Simulation summary

NaSi2N3 (Cmc21) by r²SCAN -> calculated minimum vertical gap between the valence and conduction bands 5.00 eV
Ca2CoTaO6 (C2/m), spin-unpolarized by r2SCAN+U -> E_f -2.85 eV/atom
WI4F2 (I4/mmm), spin-unpolarized by rev-vdW-DF2 -> E_f -0.90 eV/atom
cubic barium zirconate (Pm-3m) by HSE06+D3 -> E_f -3.53 eV/atom; vs experiment: formation enthalpy -1780 kJ/mol (298 K, Barin's thermochemical tables)
PbTeI6 (R3), gap: HSE06, wavelength: 589, thickness: 500 by PBE with spin-orbit coupling, by independent particles and with the shift to HSE06's gap, at long wavelengths -> independent-particle refractive index with SOC in the long-wavelength limit 3.06, static birefringence Δn (IPA, with SOC) 0.007
Sr5Sn3 (I4/mcm) by r²SCAN -> total magnetic moment per atom 0.00 μB per atom
Ti3Rh5 (Cmmm) by GGA-PBE -> cell volume per atom 14.7 Å3/atom; vs experiment: Ti3Rh5 (Pbam): volume 14.24 Å³/atom (diffraction)
CaSn(BO3)2 (R-3), gap: HSE06, wavelength: 589, thickness: 500 by r2SCAN with independent particles and HSE06's gap, where absorption reaches 1 per μm (remark: by direct transitions alone, 0.38 eV above the indirect gap) -> photon energy at α = 1 × 10⁴ cm⁻¹ 6.26 eV
HoPd2Si2 (I4/mmm) by r2SCAN, at 300 K with vibrations -> mean atomic volume at T = 300 K (r²SCAN, lattice vibrations included) 16.99 Å3/atom; vs experiment: volume 17.34 Å³/atom (diffraction)
bromine monofluoride (BrF) (Pnma) by r2SCAN+rVV10 -> V_zz(Br) 161.68 10²¹ V/m², EFG asymmetry parameter η at Br 0.02, ⁷⁹Br NQR frequency 603.47 MHz, C_Q(⁷⁹Br) 1206.82 MHz
Cd5Sb2Br4 (I-4) by r2SCAN+rVV10 -> total magnetic moment per atom 0.00 μB per atom
BaAu (Pnma) by anisotropic Eliashberg theory in PBEsol -> anisotropic Eliashberg T_c 0.0 K